Simulation summary

We ran PET-OMat-S (machine-learned potential) on O3-NaScO2 [R-3m] (+1.5% biaxial strain in the (0001) plane) and found that its cell volume per atom is 12.3 Å³ per atom. As measured, unstrained NaScO2 (R-3m) has a volume of 11.77 Å³/atom (diffraction).

When NiAsSe3 [C2/m] (-3.6% biaxial strain in the (001) plane, other dimensions held) is calculated with rev-vdW-DF2, the mean nearest-neighbour distance is 2.411 Å, the min. As–1NN distance is 2.529 Å and the maximum first-shell bond length around arsenic is 2.592 Å.

When laffittite (HgAgAsS3) (-4.5% biaxial strain in the (001) plane) is calculated with LDA (remark: doubtful), the harmonic mean of the directional hole effective masses is 1.022 m_e.

We ran PET-OMat-S (machine-learned potential) on VLi2Se2 [I222] and found that its heat of formation is -0.85 eV/atom.

When a 2D sheet of SbAsN2 (+0.75% biaxial strain in its plane) is calculated with PBE, the elastic strain energy is 0.808 meV atom⁻¹ and the mean in-plane 2D stress (positive = tensile) is 0.593 N/m.

We ran rVV10 on Ge2V2Te5 [P-3m1] and found that its N(E) within ~0.2 eV of E_F is 0.847 states/eV per atom, its spin polarization around the Fermi energy is 94.80 % and its largest on-site spin moment is 2.032 μB.

When La2AgGa [P4/mmm] (at 6 GPa) is calculated with PBE, the cell volume per atom is 24.9 Å³ per atom.

When NbWS3Se [P3m1] is calculated with PBE+D3(BJ), the cell volume per atom is 18.6 Å³ per atom.